DFT results

formula, symmetry, case, functional, computed bandgap [eV], experimental value
rutile CrO₂, "P4₂/mnm, No. 136", "(100) surface plane, 8.8 Å film", DFT (PBE), 0.00, -
SnGeTe2, Cm, "(010) surface, 4.3 Å film", HSE06@PBE, 1.00, -
MgIn₂HfO₆, "P-3m1, No. 164", "(11-20) surface plane, 5.2 Å film", r2SCAN meta-GGA, 2.24, -
K₂Na₂PCl, "Pmn2₁, No. 31", -, HSE03, 0.57, -
CdScInSe₄, "P222, No. 16", -, HSE06 hybrid DFT, 2.00, -
rhombohedral CrBr₃, -, "isolated sheet, 2 layers", TPSS, 1.75, "bulk CrBr3 (R-3): optical gap 1.48 eV (1.6 K, photoluminescence)"
Sn₂S₃Se, "Pm, No. 6", "isolated sheet, 3 layers", HSEsol, 1.51, -
Cu2GaBS4, I-4, "(100) surface, 10.2 Å film", DFT (PBEsol), 0.96, -
monoclinic Li₂SO₄, -, "(100) surface plane, 8.1 Å film", HSE06@PBE, 7.57, -
zinc-blende SiGe, "F-43m, No. 216", -, optB86b-vdW, 0.63, "Si0.5Ge0.5 (alloy, amorphous): optical gap 1.43 eV (film, hydrogenated a-Si,Ge:H, about 50 at.% Ge, magnetron sputtered, Tauc plot)"
GeSiO4, Pmmm, -, DFT (PBEsol), 2.94, -
CdTe, -, "slab cut parallel to the (10-10) plane, about 12 Å thick, with Se for the outermost Te", HSE06@PBE, 1.86, -
Mo₂S₃Se, "P2₁/m, No. 11", "isolated sheet, 1 layer", HSE06 hybrid DFT, 2.15, "Mo2S3Se (alloy, P63/mmc): optical gap 1.79 eV (1 layer, photoluminescence)"
Ga3AlN3P, Cm, "(010) surface, 6.7 Å film", r2SCAN+rVV10, 2.00, -
Ni₂Ge, "Pnma, No. 62", "(001) surface plane, 14.5 Å film", DFT-LDA, 0.00, -
Sn₂GeSi, "Cm, No. 8", "(010) surface plane, 8.3 Å film", DFT (PBEsol), 0.00, -